Simulation summary

rhombohedral Al1 Bi1 O6 Ru1 Ti1 [R3] / MACE-MPA-0 (machine-learned potential) / single-crystal elastic constant C44 42.75 GPa / maximum zone-centre vibrational frequency of the computational cell 588.2 1/cm / mixing enthalpy with respect to R3 TiBiRu2O6 and R3 TiBiAl2O6 -6.185 meV/atom
InAlO3 [C2/m], (100) surface, 18.9 Å film / PBEsol / IP 6.71 eV
4H-tin disulfide [P63mc], 2D sheet, 1 layer / SevenNet-0+D3(BJ) (machine-learned potential) / cleaving energy 0.28 J m-2
Ag2Cd [Immm], (001) surface, 9.0 Å film / optB88-vdW (remark: doubtful: it includes the strain energy of another functional's geometry) / E_surf 1.03 J m-2
zinc-blende ZnSe [F-43m] / HSE06 / calculated energy band gap 2.71 eV [measured: band gap 2.7 eV (zincblende, 298 K)]
wurtzite magnesium telluride (11-20) [P63mc], 9.2 Å film / r2SCAN / E_surf 0.35 J m-2
hexagonal GaTe [P63/mmc], sheet, 3 layers / r2SCAN+rVV10 / IP 4.91 eV [measured: GaTe (C2/m): ionisation energy 4.95 eV]
trigonal ordered HgS0.5Se0.5 (11-20) [P3m1], 4.3 Å film / HSEsol / IP 6.12 eV
tetragonal Al3 Cu1 Ni2 [P4mm], Mn-on-Ni substitution (Mn_Ni) (next to 9 Al, 1 Cu and 4 Ni), 1 in 8 / PBEsol / mean density of states in a window of roughly ±0.4 eV centred on EF 0.434 states/eV per atom / degree of spin polarisation around EF -0.45 % / net spin magnetisation per cell 0.894 Bohr magnetons / maximum site-projected spin moment 0.777 Bohr magnetons
cubic Fe3 Ge1 [Pm-3m] / PBE / mean density of states in a window of roughly ±0.2 eV centred on EF 0.706 states/eV per atom / average electron speed at the Fermi level 2.522 10⁵ m/s / degree of spin polarisation around EF -61.23 % / maximum site-projected spin moment 2.148 Bohr magnetons [measured: ordered moment 2.2 μB (for Fe, by magnetisation measurements)]
rock-salt zinc oxide (001) [Fm-3m], 17.1 Å film / PBEsol / E_vac − E_CBM 4.40 eV [measured: ZnO (phase not stated): electron affinity 4.1 eV (from conduction band level relative to vacuum)]
rhombohedral In1 O3 Sc1 [R3c] / revPBE / average electron effective mass 0.40 m0
orthorhombic ordered In0.5Ga0.5P [Pmn21] / PET-OMAD-S+D3(BJ) (machine-learned potential) / ΔHf -0.24 eV per atom
monoclinic Ag2 Bi1 O3 [Pc] / PBE+D3(BJ) (remark: doubtful: it includes the strain energy of another functional's geometry) / ΔHf -0.56 eV per atom
ZrW3Te8 [Pm] / rVV10 / mean nearest-neighbour (NN) distance of tungsten for a coordination number of 8 2.864 angstrom
tetragonal ordered Hf0.5Ti0.5O2 [I41/a] / SevenNet-l3i5 (machine-learned potential) (remark: doubtful: the cell and its end members may not have kept one structure) / mixing enthalpy with respect to P42/nmc HfO2 and P42/nmc TiO2 -56.44 meV/atom
triclinic Bi1 Sb3 Se3 Te3 [P1] / r2SCAN / calculated HOMO-LUMO energy gap ΔEHL 0.167 eV
hexagonal As1 Au2 La2 Sn1 (11-20) [P-6m2], 7.0 Å film / PBEsol / mean density of states in a window of roughly ±0.2 eV centred on EF 0.441 states/eV per atom
half-Heusler NbRuSb [F-43m] / PBE / calculated Eg^dir 1.423 eV
cubic Ga1 Lu2 Mg1 (110) [Fm-3m], 7.5 Å film / SCAN / mean density of states in a window of roughly ±0.2 eV centred on EF 0.736 states/eV per atom
NiAs-type chromium antimonide (11-20) [P63/mmc], 3.9 Å film / PBEsol / mean density of states in a window of roughly ±0.2 eV centred on EF 0.465 states/eV per atom / maximum site-projected spin moment 3.133 Bohr magnetons
1T-tin diselenide [P-3m1], 2D sheet, 1 layer / r2SCAN+rVV10 / IP 6.30 eV
monoclinic Mo1 S6 W2 [Cm] / PBE+D3(BJ) / mean interlayer distance 6.019 angstrom
D019 Fe3Ga (0001), 4.1 Å film / PBE / mean density of states in a window of roughly ±0.2 eV centred on EF 1.202 states/eV per atom / degree of spin polarisation around EF -55.82 % / maximum site-projected spin moment 2.359 Bohr magnetons
trigonal Ga1 In3 S1 Se3 [P3m1], neutral Se vacancy defect (Vac_Se) (site 2 of 3), 32-atom cell / HSE06 / calculated HOMO-LUMO energy gap ΔEHL 0.348 eV
monoclinic Hf1 Nb2 O8 Ti1 [Cm] / PBEsol / mean nearest-neighbour (NN) distance of niobium for a coordination number of 5 2.002 angstrom
CdZnSe2 [R3m], (11-20) surface, 12.6 Å film / r2SCAN (remark: doubtful: it includes the strain energy of another functional's geometry) / E_surf 0.34 J m-2
2H-zinc sulphide, P-on-S substitution (P_S), 1 in 18 / r2SCAN / a-axis lattice constant 3.800 angstrom / cell length c 6.273 angstrom / ⟨dNN⟩ (dopant site, 4-fold coordination) 2.304 angstrom / volumetric strain based on volume per atom 0.077 %
tetragonal Cu1 P1 Si1 Zr1 [P4/nmm], neutral P self-interstitial (P_i), 32-atom cell, from the pure elements / PBEsol / E_f 3.37 eV
monoclinic Co1 Ni1 Si4 (100) [C2/m], 12.4 Å film / MACE-MPA-0 (machine-learned potential) / E_surf 1.34 J m-2
MgGeTi2O6 [R3], neutral Mg interstitial, 40-atom cell / PBEsol / maximum host-atom displacement 0.509 angstrom
trigonal Al1 Ga1 N1 P1 (11-20) [P3m1], 8.6 Å film / HSE06 / calculated Eg^dir 2.076 eV